Benchmark for BaB2Se6 (Cmce)

Volume: expt.: 24.85 Å³/atom (diffraction) | calculated: r²SCAN 25.68 Å³/atom; HSEsol 24.56 Å³/atom; PBE 26.4 Å³/atom; HSE06+D3 23.64 Å³/atom; r2SCAN+rVV10 24.8 Å³/atom